We ran HSE12s on Pt2CuB in Imma and found that its D(E) averaged from about 0.4 eV below to about 0.4 eV above E_F is 0.258 states/eV per atom.

We ran PBEsol on ilmenite-type NbLiO3 in R-3 and found that its static ε_r is 22.2. Experiment gives NbLiO3 (R3c) a static permittivity of 28 (single crystal, 298 K, component along modulating field).

We ran MS2 on Sc2CdO4 in P-42m and found that its conduction-band effective mass is 0.47 m₀.

We ran HSEsol on Sr2LuFeO6 in Fm-3m (remark: not the ground state; doubtful) and found that its orientationally averaged effective hole mass (harmonic average) is 1.330 m₀.

We ran WC on Ga2Pb2O5 in Ima2 and found that its conduction-band effective mass is 0.29 m₀.

We ran LDA on InBiO4 in Cmmm (+0.75% biaxial strain in the (001) plane) and found that its cell volume per atom is 13.2 Å³/atom.

We ran PET-MAD-S 1.6 (machine-learned potential) on GeSi5 in P3m1 (pressurized to 0.5 GPa) and found that its isotropic average of the lattice thermal conductivity tensor at 300 K is 70.89 W m-1 K-1, its lattice thermal conductivity perpendicular to the c axis at 300 K is 81.20 W m-1 K-1, its phonon thermal conductivity along the c-axis at 300 K is 50.25 W m-1 K-1 and its mean phonon thermal conductivity κ_ph at 300 K, excluding phonon-isotope scattering is 80.15 W m-1 K-1.

When BeSr3N2O in P4/mmm (same cell size and shape as Ca3BeN2O) is calculated with LDA, the computed E_g is 0.87 eV.

When AgAuCl6 in P312 is calculated with PBEsol, the lowest ω_opt(Γ) (< 0 if imaginary) is 38.71 cm^-1.

When Mn7Pd in Im-3m is calculated with PET-OMat-S (machine-learned potential), the lowest ω_opt(Γ) (< 0 if imaginary) is -77.30 cm^-1.

When Ga3N2As in P3m1 (-2% biaxial strain in the (10-10) plane) is calculated with r2SCAN+rVV10+SOC, the D(E) averaged from about 0.4 eV below to about 0.4 eV above E_F is 0.073 states/eV per atom, the total energy per atom referenced to zero strain is 9.657 meV per atom and the ⟨σ_∥⟩ (tension positive) is -5.494 GPa.

We ran PBEsol on TaTe4 in P4/mcc and found that its cell volume per atom is 28.7 Å³/atom. In the lab, TaTe4 (P4cc) shows a volume of 28.89 Å³/atom (diffraction).